First-principles data

compound & symmetry & system & functional & average volume per atom [A^3/atom] & experiment \\
\hline
InTe-II & - & -1% uniaxial deformation along [111] & HSE06 & 30.0 & unstrained InTe (Fm-3m): volume 29.22 Å³/atom (diffraction) \\
rhombohedral AsBrSr$_2$ & No. 166 & biaxially strained by +3.6% in the (0001) plane & WC & 33.1 & - \\
rhombohedral CaCu$_4$P$_2$ & No. 166 & - & HSE12 & 15.1 & - \\
orthorhombic NbSi$_2$Ta$_3$ & No. 42 & - & r2SCAN+SOC & 16.1 & - \\